Calculated properties

r2SCAN run on pyrite FeS2 in Pa-3 finished: net magnetic moment μ = 0.00 μ_B/atom
r²SCAN, averaged at 300 K run on AgCrSe₂ in R3m finished: average effective mass of holes = 0.99 m_e
r²SCAN+rVV10 run on O₃RhSc in R3̄ finished: heat of formation = -2.36 eV per atom
r²SCAN, from the optical spectrum run on Ca₉P in P3̄m1 finished: ħω_p (Drude) = 1.34 eV
PBEsol run on Ca₂HgN in P3̄m1 finished: heat of formation = -0.76 eV per atom
a learned potential, on a structure that the potential relaxed and DFT didn't run on Na2AuH6 in Fm-3m finished: volume after relaxation with a machine-learning interatomic potential instead of DFT = 10.31 Å³ per atom, MLIP formation energy (MLIP-relaxed structure, no DFT relaxation) = 0.055 eV per atom, energy relative to competing phases from a machine-learning potential, on a geometry optimized with the potential but not with DFT = 196 meV atom⁻¹
HSE06 run on NaLiCu2Te2 in R3m finished: calculated smallest direct gap = 1.65 eV, calculated density = 5.25 g cm⁻³
r²SCAN, from the optical spectrum run on C₄OsSc₃ in Immm finished: ħω_p (Drude) = 3.54 eV
r²SCAN+rVV10 run on AsRb₃S₁₁Ta₂ in Cc finished: mean atomic volume = 25.8 Å³ per atom; vs expt.: volume 25.67 Å³/atom (100 K, diffraction)
r²SCAN+rVV10, for the best-conducting or the mean polarisation run on CF₄MgZr₂ in P3̄m1 finished: lowest plasmon energy ħω_p (highest-conductivity or averaged polarization) = 2.63 eV
r2SCAN run on Ba4Ag3Si20 in Pm-3n finished: calculated density = 4.11 g cm⁻³, E_compound − E_competing phases = 12 meV atom⁻¹, atomization energy per atom = 4.30 eV per atom, total density of states (TDOS) at E_F = 0.37 per eV per atom
r2SCAN run on Ga₂O₅Si in P2₁/m finished: optical permittivity ε_opt = 2.98, frequency of the softest optical mode at the Brillouin-zone center = 135 cm^-1, wavenumber of the highest vibrational mode at the Brillouin zone center with TO–LO splitting = 1223 cm^-1